DFT results

[revPBE] Co₃Mn in P4/mmm, ε_biax = +2% in the (001) plane, all other strains zero: D(E) averaged from about 0.2 eV below to about 0.2 eV above EF = 0.924 states/eV per atom, mean carrier speed at the Fermi energy = 2.303 10⁵ m/s, DOS spin polarization near EF = -65.75 %, maximum local spin moment = 3.369 Bohr magnetons, total energy per atom referenced to zero strain = 9.849 meV atom⁻¹, mean in-plane normal stress in the tension-positive convention = 6.491 GPa [observed: unstrained Co0.75Mn0.25 (alloy, Fm-3m): ordered moment 0.6 μB (for Co, average moment)]
[LDA] AsBiIn₃P in Pm (remark: doubtful: it includes the strain energy of another functional's geometry): ΔEf = 0.0 eV per atom
[PBE] CGeSn₂ in Pmn2₁, P = 3 GPa: D(E) averaged from about 0.2 eV below to about 0.2 eV above EF = 0.086 states/eV per atom
[PBE] AlGaMn₂ in Pmmm: total magnetic moment per atom = 1.2 μB per atom
[SevenNet-0 (machine-learned potential)] AlLa₂LuO₆ in Pm: volume = 17 Å3/atom
[PBE] Ba₂O₆TaTi in P4/mmm: softest optical mode frequency at q = 0 (negative if unstable) = 100.1 cm⁻¹
[PBEsol0] SnSSe in C2/m, +2% uniaxial strain along [010]: calculated band-gap energy = 1.8 eV [observed: SnSSe (alloy, P-3m1): band gap 1.59 eV (nanostructure, diffuse reflectance)]
[PBEsol] Co₄GeSi₃ in R3: ΔEf = -0.6 eV per atom
[r²SCAN+rVV10] MnS₂Se₂Ti₂ in C2/m: electronic DOS g(EF) = 0.341 states/eV per atom, DOS spin polarization near EF = -49.92 %, maximum local spin moment = 3.783 Bohr magnetons
[B3LYP] cubic bismuth stannate: calculated band-gap energy = 4.3 eV [observed: Bi2Sn2O7 (phase not stated): optical gap 2.79 eV (powder, direct-transition Tauc plot, UV-vis diffuse reflectance)]
[HSE06] K3As5O9 in P31m: calculated smallest valence-to-conduction band gap at the same k-point = 4.221 eV
[PBEsol] Cu₂GeV in P4/mmm, lattice fixed to that of VZn₂Ge: mean nearest-neighbor separation = 2.633 Å, average distance from the Cu site to its 12 nearest neighbors = 2.692 Å